Simulation summary

Fe2CoNiB4 in Pm by PBEsol -> lattice parameter a 3.939 Å, lattice constant b 2.988 Å, c 5.204 Å, ρ 7.391 g/cc, mean NN distance 1.945 Å, β (conventional cell) 90.58 °
KInSe2 in I-42d, tetragonal, +2% equibiaxial strain in (001) by PBE -> lattice parameter a 7.722 Å, c 9.277 Å, ρ 3.745 g/cc, mean NN distance 2.815 Å, minimum distance from K to its nearest neighbors 3.364 Å, first-shell K bond distance (max.) 3.364 Å
chalcostibite CuSbS2, +0.8% equibiaxial strain in (001) by PBE -> lattice parameter a 6.183 Å, lattice constant b 3.864 Å, c 14.39 Å, ρ 4.819 g/cc, mean NN distance 2.358 Å, minimum distance from S to its nearest neighbors 2.304 Å; vs experiment: CuSbS2 (Pnma): a = 6.016, b = 3.797, c = 14.499 Å (powder XRD, on the paper's own axes); unstrained CuSbS2 (chalcostibite, Pnma): density 4.95 g/cm³
SiSn in Imm2, orthorhombic, +2.4% equibiaxial strain in (001) by PBE -> lattice parameter a 4.350 Å, lattice constant b 4.400 Å, c 17.91 Å, ρ 4.267 g/cc, mean NN distance 2.596 Å, minimum distance from Si to its nearest neighbors 2.498 Å
NbZrSi2O8 in I-4m2, tetragonal, +3% equibiaxial strain in (110) by PBEsol -> lattice parameter a 6.568 Å, c 6.102 Å, ρ 4.658 g/cc, mean NN distance 1.725 Å, minimum distance from Zr to its nearest neighbors 2.132 Å, first-shell Zr bond distance (max.) 2.287 Å
EuNi9As5 in P63/mmc, hexagonal by PBE+U -> lattice parameter a 6.744 Å, c 11.17 Å
HfSiO4 in F-43m, cubic by PBE -> lattice parameter a 8.244 Å, ρ 3.207 g/cc, mean NN distance 1.684 Å; vs experiment: HfSiO4 (hafnon, zircon type, I41/amd): density 7 g/cm³
HfTiSi2O8 in I-4m2, tetragonal, +2.4% equibiaxial strain in (001) by PBE -> lattice parameter a 6.656 Å, c 5.877 Å, ρ 5.236 g/cc, mean NN distance 1.725 Å, minimum distance from Hf to its nearest neighbors 2.152 Å, first-shell Hf bond distance (max.) 2.239 Å